DFT results

When tetragonal MnZn₆CoN₂ in I4/mmm, no. 139 is calculated with PBEsol+DMFT, the computed energy band gap is 0.00 eV. We ran PBEsol+DMFT on tetragonal MnAg₈ in I4/mmm, no. 139 (remark: not the ground state) and found that its computed energy band gap is 0.00 eV. We ran HSEsol on hcp Ag (under biaxial strain of -1% in the (112̄0) plane) and found that its computed energy band gap is 0.00 eV. In experiments on unstrained Ag (Fm-3m), the band gap is 0 eV (a metal, no gap). When orthorhombic Cu₂SnTe₃ in Imm2, no. 44 (+3% biaxial (010) strain at constant perpendicular cell length) is calculated with r2SCAN+SOC, the computed energy band gap is 0.00 eV. We ran GLLB-SC on Hf2SnSSe5 in P3m1 (+2.4% uniaxial strain along [11-20], other dimensions held) and found that its computed energy band gap is 0.94 eV. When monoclinic SnO₂ in C2/m, no. 12 is calculated with HSE, the computed energy band gap is 3.17 eV. Experimentally, SnO2 (tetragonal) has a band gap of 3.6 eV (bulk value). When Ba2Sr2AsBiO in Imm2 is calculated with HSE, the computed energy band gap is 1.28 eV. When YScAg4 in Cmmm is calculated with HSE, the computed energy band gap is 0.00 eV.